1. iron silver fluoride (FeAg3F7) (Cmmm): DFT (PBEsol) reflectivity at 589 nm 1.654 %, real refractive index (589 nm) 1.196, optical constant k at λ = 589 nm 0.205, real refractive index (193 nm) 1.614, optical constant k at λ = 193 nm 0.475
2. manganese cobalt silicide (Mn2Co3Si) (P63/mmc), using the Ti2Co3Si cell parameters: DFT (PBEsol) near-Fermi-level density of states (DOS, window half-width ≈ 0.4 eV) 1.155 states/eV per atom, near-EF spin polarization -28.67 %, arithmetic mean of the Voigt and Reuss shear moduli 62.35 GPa, VRH-averaged elastic modulus E 163.6 GPa, elastic stiffness constant C11 227.9 GPa, elastic stiffness constant C12 119.8 GPa
3. TaNbVN3 (P3m1): DFT (PBEsol) near-Fermi-level density of states (DOS, window half-width ≈ 0.2 eV) 0.128 states/eV per atom
4. FLuS (R-3m): DFT (PBEsol) (remark: without LO-TO splitting) highest optical phonon frequency at Γ 460 cm-1
5. Ni4B (R-3m): WC net magnetization 0.13 μB per atom
6. MnNiCl6 (P-31m): PBEsol+SOC net magnetization 0.62 μB per atom
7. intermetallic Hf3Rh2PdAl3 (P-62m): PET-OMat-S (machine-learned potential) average volume per atom 17.2 Å3/atom
8. Al3As2In3P4 (P3m1), +3% (0001) biaxial strain: DFT (PBEsol) average volume per atom 24.7 Å3/atom
9. NiAs-type IrSb: r²SCAN+SOC near-Fermi-level density of states (DOS, window half-width ≈ 0.2 eV) 0.460 states/eV per atom, average vF 7.426 10⁵ m/s
10. NiO2 (nickel(IV) oxide) (P42/mnm): MS0 (remark: doubtful: it includes the strain energy of another functional's geometry) heat of formation -0.87 eV per atom
11. Al3AsGa2Sb4 (Cm), under uniaxial strain of -1% in the [010] direction: DFT (r2SCAN) average volume per atom 27.8 Å3/atom
12. vanadium gallium carbide (V2GaC) (P63/mmc), -1.2% (10-10) biaxial strain: DFT (r2SCAN) near-Fermi-level density of states (DOS, window half-width ≈ 0.2 eV) 0.557 states/eV per atom, strain energy 4.501 meV per atom, average in-plane stress (σxx + σyy)/2 (tensile > 0) -5.107 GPa
13. C18H12Cl4 (P-1): r²SCAN+D3(BJ) average volume per atom 11.7 Å3/atom
14. Cd2Pb8SSe3Te6 (Pm): DFT (PBEsol) (remark: doubtful: the cells may differ in a second way, such as a distortion that only some of them made, so their differences needn't come from the stated change) theoretical energy band gap 0.44 eV
15. C18H12N4 (P-1): HSE06+D3(BJ) theoretical smallest valence-to-conduction band gap at the same k-point 2.183 eV
16. intermetallic WCr4Mo2 (R-3m): DFT (r2SCAN) average volume per atom 13.3 Å3/atom
17. C18H16N2O4 (P-1), (100) biaxial strain, ε∥ = -3%, ε⊥ = 0: HSE06+D3 (remark: doubtful) conduction-band effective mass 3.05 m_0
18. anticotunnite dimagnesium silicide, under uniaxial strain of +1.6% in the [001] direction: vdW-DF-C09 near-Fermi-level density of states (DOS, window half-width ≈ 0.4 eV) 0.232 states/eV per atom
19. Ti3NbRu3Co (Amm2): vdW-DF-cx net magnetization 0.16 μB per atom
20. intermetallic Au2InGa2 (P63/mmc), +3% strain along [0001], no Poisson relaxation: DFT (r2SCAN) near-Fermi-level density of states (DOS, window half-width ≈ 0.2 eV) 0.316 states/eV per atom, strain energy 8.844 meV per atom, stress along the uniaxial loading direction (positive for tension) 4.589 GPa
21. intermetallic AgIn8Bi2 (C2/m): vdW-DF-cx (remark: doubtful: it includes the strain energy of another functional's geometry) heat of formation 0.03 eV per atom
22. Cs3SbBr6 (Fm-3m): MACE-MPA-0+D3(BJ) (machine-learned potential) heat of formation -1.59 eV per atom
23. intermetallic Ti4NbW3Cu4 (P-1), under 2.5 GPa pressure: hybrid DFT (HSE06) near-Fermi-level density of states (DOS, window half-width ≈ 0.4 eV) 0.499 states/eV per atom
24. tungsten gallium carbide (W3GaC2) (P63/mmc): SCAN near-Fermi-level density of states (DOS, window half-width ≈ 0.4 eV) 0.583 states/eV per atom
25. calcium scandium copper sulfide (CaScCuS3) (Cmcm): DFT (r2SCAN) cell length a 3.747 angstrom, b-axis length 12.49 angstrom, unit-cell parameter c 9.750 angstrom, ρ_calc 3.564 g/cc, mean nearest-neighbour distance 2.431 angstrom
26. intermetallic Mo2RhPt (Cmmm), sheared by +6.75% between the [100] and [010] axes: DFT (r2SCAN) theoretical energy band gap 0.00 eV
27. infinite-layer CaCuO2: DFT (PBEsol) heat of formation -1.88 eV per atom
28. calcium indium antimonide (CaIn2Sb) (P4/mmm): hybrid DFT (HSE06) average volume per atom 27.3 Å3/atom
29. magnesium hafnium bismuth oxide (Mg2HfBiO6) (R3), -2.4% (0001) biaxial strain: PET-MAD-S 1.6 (machine-learned potential) strain energy 13.91 meV per atom, average in-plane stress (σxx + σyy)/2 (tensile > 0) -7.859 GPa
30. cubic perovskite barium zirconium oxide, -2% (110) biaxial strain: DFT (r2SCAN) average volume per atom 14.5 Å3/atom; vs experimental value: unstrained BaZrO3 (Pm-3m): volume 14.73 Å³/atom (diffraction)
31. C10H5FN2 (P-1), under 1.5 GPa pressure: rVV10 average volume per atom 10.1 Å3/atom; vs experimental value: C10H5FN2 (P-1) at ambient pressure: volume 11.77 Å³/atom (293 K, diffraction)
32. Li3VO4 (trilithium vanadate) (I-42m): r²SCANh theoretical energy band gap 5.35 eV; vs experimental value: Li3VO4 (Pmn21): optical gap 3.87 eV (single crystal, UV-visible transmission edge)